When BaCoF4 (Cmc21) is calculated with r2SCANh, the calculated band gap is 3.86 eV.

When Ag2 Ge1 In2 Se6 (Cc) is measured, the optical gap is 1.59 eV (single crystal, 200 K). When Ag2 Ge1 In2 Se6 (Cc) (r2SCAN+rVV10 optimized structure) is calculated with evGW0, the calculated band gap is 1.62 eV.

When CuGaTe2 (I-42d) is measured, the band gap is 1.24 eV (chalcopyrite, direct). We ran an optimally tuned hybrid with spin-orbit coupling on chalcopyrite CuGaTe2 (I-42d) (on the r2SCAN+rVV10 structure) and found that its calculated band gap is 1.23 eV.

When Cd2GeO4 (Pnma) is measured, the band gap is 3.15 eV (powder, photoelectrolysis spectra). When olivine Cd2GeO4 (at the r²SCAN equilibrium geometry) is calculated with HSE06, the calculated band gap is 2.82 eV.

When P2 Se5 (P2_1/c) (r2SCAN+rVV10 optimized structure) is calculated with HSE06 with spin-orbit coupling, the calculated band gap is 1.97 eV.

Experimentally, CsYHgSe3 (Cmcm) has a band gap of 2.54 eV (single crystal, (001) face, single-crystal optical absorption). We ran HSE06 with spin-orbit coupling on CsYHgSe3 (Cmcm) (on the r2SCAN+rVV10 structure) and found that its calculated band gap is 2.26 eV.

Experimentally, Br2 Mn1 (P-3m1) has a band gap of 5.1 eV (film, 2 layers, 1.7 K, scanning tunnelling spectroscopy). We ran PBEsol on Br2 Mn1 (P-3m1) and found that its calculated band gap is 1.78 eV.

Measurements on MgWO4 (P2/c) find a band gap of 4.95 eV (77 K, excitation threshold of thermally stimulated luminescence). We ran HSE06 on wolframite-type MgWO4 (P2/c) and found that its calculated band gap is 4.95 eV.

In experiments on SnS (Pnma), the band gap is 1.1 eV. We ran optB86b-vdW on orthorhombic SnS (Pnma) and found that its calculated band gap is 0.78 eV.

Measurements on Ba2 Bi1 In1 S5 (Cmc21) find a band gap of 1.55 eV. When Ba2 Bi1 In1 S5 (Cmc2_1) (r2SCAN+rVV10 optimized structure) is calculated with G₀W₀@HSE06, the calculated band gap is 2.76 eV.

Experimentally, Cu3 Li1 S4 Ti1 (P-43m) has a band gap of 2.23 eV (powder, diffuse reflectance). When Cu3 Li1 S4 Ti1 (P-43m) is calculated with HSEsol, the calculated band gap is 2.58 eV.

When Ge1 Mn1 O3 (Pbca) is calculated with r2SCAN0, the calculated band gap is 4.06 eV.